DFT results

Mn23C6 [Fm-3m], at 4.5 GPa
functional: CHGNet 0.3.0 (machine-learned potential)
volume: 9.5 Å³/atom
lab value: Mn23C6 (Fm-3m) at ambient pressure: volume 10.25 Å³/atom (298 K, diffraction)

RuN4 [P-1]
functional: PET-OMat-S (machine-learned potential)
remark: doubtful: it relaxed to a cell whose proportions differ from the given one's by over 8%
volume: 8.4 Å³/atom

ZrHf2N [P4/nmm]
functional: HSE12s
lowest optical phonon at the zone centre (negative if imaginary): 69.42 cm⁻¹

LaTiPt2Ge2 [P-3m1]
functional: SevenNet-l3i5 (machine-learned potential)
bulk modulus: 116 GPa

Co5Ir [P4/mmm]
functional: MACE-MPA-0 (machine-learned potential)
volume: 11.6 Å³/atom

Pd4LiAg2 [Immm]
functional: SevenNet-0 (machine-learned potential)
volume: 15.9 Å³/atom

C10H12N2O8S2 [P-1]
functional: r2SCAN+D3(BJ)
volume: 10.1 Å³/atom
lab value: volume 10.53 Å³/atom (diffraction)

Nb3Ni2AgAl15 [Cm]
functional: SevenNet-0 (machine-learned potential)
formation energy: -0.21 eV/atom

AuCuFe2O4 [P-6m2], +2.4% (0001) biaxial strain
functional: r2SCAN meta-GGA
remark: doubtful
energy relative to the unstrained cell: 9.222 meV/atom

TaSeS [Pm]
functional: r2SCAN+D3(BJ)
density of states within about 0.4 eV of the Fermi level: 0.494 states/eV per atom

B2 PdIn
functional: GAM
reflectance at 589 nm: 47.62 %
refractive index at 589 nm: 2.136
extinction coefficient at 589 nm: 2.545
refractive index at 193 nm: 1.328
extinction coefficient at 193 nm: 2.093

Ag4Mg5Tl [P4/mmm], +4.5% (001) biaxial strain
functional: PET-OMat-S (machine-learned potential)
volume: 20.4 Å³/atom

SrBa3Ti4O12 [Amm2]
functional: MACE-MPA-0+D3(BJ) (machine-learned potential)
remark: without LO-TO splitting
highest zone-center phonon: 783 cm-1

VCu2Ge [I4/mmm], uniaxial strain ∥ [110]: +2%, transverse dimensions constant
functional: MS-PBEl
density of states within about 0.2 eV of the Fermi level: 0.818 states/eV per atom
mean Fermi velocity: 3.653 10⁵ m/s

dilithium oxide [Fm-3m]
functional: GW (G0W0@PBE)
theoretical band gap: 7.35 eV
lab value: band gap 8.0 eV (single crystal)

epsilon-titanium(II) oxide, +1.5% (0001) biaxial strain
functional: PBEsol+DMFT
largest lasting moment of a d shell in the paramagnet: 0.053 μB
largest instantaneous moment of a d shell: 1.477 μB
mass enhancement of the quasiparticles: 1.224

Hf2Ti2SnS10 [C2/m], +1.6% (100) biaxial strain
functional: r2SCAN+D3(BJ)
electron effective mass: 0.77 m_e

C14H8ClNO2 [P212121], external pressure of 1.5 GPa
functional: r2SCAN+D3(BJ)
lowest optical phonon at the zone centre (negative if imaginary): 26.84 cm⁻¹

Ta5Sn2C3 [R-3m]
functional: GGA-PBEsol
volume: 14.4 Å³/atom

Ca2HfTiO6 [I4/m]
functional: DD-RSH-CAM
theoretical band gap: 5.71 eV

Cd7Se3Te4 [R3m], [1-100], [0001] shear strain component = +3.6%
functional: SCAN+rVV10
theoretical band gap: 0.40 eV

L10 CoPt [P4/mmm], -0.75% (001) biaxial strain
functional: HSE03
volume: 14.1 Å³/atom
lab value: unstrained CoPt (P4/mmm): volume 13.34 Å³/atom (diffraction)

spinel lithium orthomolybdate
functional: HSE06 hybrid DFT
theoretical band gap: 5.62 eV

CsPbCO3F [P-6m2]
functional: r2SCAN-L
volume: 18.1 Å³/atom
lab value: volume 18.35 Å³/atom (293 K, diffraction)